Crystal; Symmetry; Functional; Result; lab value
Ca2Rh4InGe3; P-4m2; r2SCAN meta-GGA; "elastic constant (C11) 158 GPa; elastic constant (C12) 91.7 GPa; elastic constant (C13) 109 GPa; elastic constant (C33) 165 GPa; elastic constant (C44) 34.1 GPa; elastic constant (C66) 55.1 GPa"; -
CoIrPt2; R3m; r2SCAN meta-GGA; "mean Bader charge (Co) 0.51 e; mean Bader charge (Ir) -0.19 e; mean Bader charge (Pt) -0.16 e"; -
BaYAgS3; Cmcm; r2SCAN meta-GGA; "electron density of states mass 0.78 m_e; effective density of conduction states at 300 K 1.7e+19 per cm³; distance to the next conduction band 0.36 eV; hole mass 0.91 m_e; hole density of states mass 0.97 m_e; effective density of valence states at 300 K 2.4e+19 per cm³"; -
CrGaAl; P4_2/mmc; r²SCAN+SOC; "magnetic anisotropy constant -0.24 MJ/m³; magnetic anisotropy energy -0.079 meV per magnetic atom"; -
CrH2P3O10·2H2O; P2/c; HSE06 hybrid DFT; calculated band gap 5.4 eV; -
trigonal Te; -; r²SCAN+rVV10 shifted to the HSE06 gap; "refractive index at long wavelengths 5.37; electronic permittivity 28.9; refractive index at 589 nm 6.99; birefringence at long wavelengths 1.193; birefringence at 589 nm 0.237; onset of direct absorption at 1 per μm 0.68 eV"; refractive index 4.8 (single crystal, at 10600 nm, light polarisation listed as parallel, [100] acoustic wave), electronic permittivity 23 (in the basal plane), size of the birefringence 1.45 (single crystal)
MnHfN2; I4_1/amd; r2SCAN meta-GGA; "shear modulus 132 GPa; Young's modulus 324 GPa; Poisson ratio 0.22; density 9.61 g/cm³; hydrostatic bulk modulus 184 GPa; universal anisotropy index 0.47"; -
Ti4MoC5; R-3m; r2SCAN meta-GGA; "interband ε2 (0.5 eV) 30; interband ε2 (0.75 eV) 60; interband ε2 (1 eV) 39; interband ε2 (1.25 eV) 24; interband ε2 (1.5 eV) 16; interband ε2 (2 eV) 14"; -
Rb3Cu2InF9; C2/m; r2SCAN meta-GGA; site moments (Cu) 0.42 μB; -
EuCrO4(OH); P2_1/c; r2SCAN meta-GGA; "electron density of states mass 9.1 m_e; effective density of conduction states at 300 K 6.8e+20 per cm³; distance to the next conduction band of its spin 0.00 eV; distance to the conduction bottom of the other spin 2.22 eV; hole mass 32 m_e; hole density of states mass 15 m_e"; -
TaNb2Ga2; P4/mbm; r2SCAN meta-GGA; "electrons per atom (filled shells, Ga 4p) 2.3; band centre from the Fermi level (filled shells, Ga 4p) -2.95 eV"; -
BaSrPd4In2; P-6m2; r2SCAN meta-GGA; "nearest neighbours (Pd–In) 2.72 Å; nearest neighbours (Sr–Pd) 3.06 Å; nearest neighbours (Ba–Pd) 3.25 Å"; -